Computed values

## Ga2AgAsSe2 [#119]
TASK results
calculated energy gap: 1.01 eV

## Y3Te4 [#55]
DFT (r2SCAN) results
calculated energy gap: 0.00 eV

## Mg5CdO6 [C2/m]
DFT (r2SCAN) results
calculated energy gap: 3.66 eV

## VKO3 [#57]
GW (G0W0 from r²SCAN) results
calculated energy gap: 5.81 eV
lab value: band gap 3.1 eV (powder, 295 K, diffuse reflectance)

## LuLiTeS [#160]
hybrid DFT (HSE06) results
calculated energy gap: 1.69 eV

## ordered Ba0.8Sr0.2O [#166]
r²SCANh results
calculated energy gap: 3.29 eV

## NiAs-type AlP [P63/mmc]
hybrid DFT (HSE06) results
calculated energy gap: 0.00 eV
lab value: AlP (zincblende, F-43m): band gap 2.41 eV (298 K, indirect)

## ZrAgCsTe3 [#36]
hybrid DFT (HSE06) results
calculated energy gap: 0.79 eV

## CaSiTeO6 [#149]
hybrid DFT (HSE06) results
calculated energy gap: 5.64 eV

## AlTlSiO4 [#14]
DD-RSH-CAM with spin-orbit coupling results
calculated energy gap: 6.16 eV

## wurtzite InP
TASK results
calculated energy gap: 1.94 eV
lab value: InP (P63mc): band gap 1.42 eV (nanostructure, 300 K, photoluminescence)

## LiSbS [P4/nmm]
hybrid DFT (HSE06) results
calculated energy gap: 0.00 eV

## mullite-type Al4Bi2O9
G0W0 with spin-orbit coupling results
calculated energy gap: 4.69 eV

## BeAg2SiSe4 [#82]
DFT (r2SCAN) results
calculated energy gap: 1.89 eV

## bixbyite In2O3
hybrid DFT (HSE06) results
calculated energy gap: 2.59 eV
lab value: band gap 2.8 eV (cubic, direct)

## orthorhombic Ca2Ge
DFT (r2SCAN) results
calculated energy gap: 0.60 eV

## pyrochlore Sn2Nd2O7
an optimally tuned hybrid results
remark: 4f levels left out
calculated energy gap: 5.13 eV
lab value: band gap 3.5 eV (pyrochlore)

## AlGaHgSe4 [#82]
r²SCANh results
calculated energy gap: 2.11 eV

## DyO4N [#39]
hybrid DFT (HSE06) results
remark: 4f levels left out
calculated energy gap: 5.00 eV

## MnLaN2 [#59]
hybrid DFT (HSE06) results
calculated energy gap: 1.15 eV

## Cu2ZnSiSe4 [Pmn21]
hybrid DFT (HSE06) results
calculated energy gap: 1.73 eV
lab value: band gap 2.2 eV (orthorhombic, wurtzite-derived)

## TaTiSbO6 [#2]
G0W0 with spin-orbit coupling results
calculated energy gap: 4.22 eV

## Al3Pd3ZrY2 [#38]
DFT (r2SCAN) results
calculated energy gap: 0.00 eV

## Ag2HgSiSe2S2 [Pmn21]
hybrid DFT (HSE06) results
calculated energy gap: 1.12 eV